Computed values

- tetragonal HfTiNbN3 [I4mm, #107]: PET-MAD-S 1.6 (machine-learned potential) shear modulus (Hill average) 127.7 GPa, Young's modulus (Hill average) 324.2 GPa, elastic constant C11 430.2 GPa, elastic constant C12 223.5 GPa, elastic constant C13 98.65 GPa, elastic constant C33 424.4 GPa
- tetragonal SrPb [P4/mmm, #123]: PBE density of states within about 0.4 eV of the Fermi level 0.488 states/eV per atom
- zinc-blende ZnS [F-43m], +1.5% uniaxial strain along [001]: LDA hole mass (harmonic mean over directions) 0.367 m_e, energy relative to the unstrained cell 0.733 meV/atom, uniaxial stress, positive in tension 0.986 GPa; vs observed: unstrained ZnS (zincblende, F-43m): hole mass 0.59 m_e (300 K)
- NaCl-type yttrium monoselenide: rev-vdW-DF2 volume 23.7 Å³ per atom; vs observed: volume 23.76 Å³/atom (diffraction)